First-principles data

Ga3P2Sb (space group I-4m2), at the lattice parameters of Ga3P2As / PBE0@PBE / computed electronic band gap: 2.0 eV; vs measured: Ga3P2Sb (alloy, F-43m): band gap 1.7 eV (film, spectroscopic ellipsometry)
SrMg2Bi2 (space group P-3m1) / r²SCAN0 / computed electronic band gap: 2.2 eV
periclase (MgO), (001) in-plane biaxial strain of -1.2% / r²SCAN+D3(BJ) / cell volume per atom: 9 Å3/atom; vs measured: unstrained MgO (Fm-3m): volume 9.34 Å³/atom (300 K, diffraction)
O3-NaRhO2, (0001) in-plane biaxial strain of +2% / SCAN / computed E_g (direct): 2.075 eV; vs measured: unstrained NaRhO2 (R-3m): band gap 1.8 eV (298 K, UV-vis diffuse reflectance)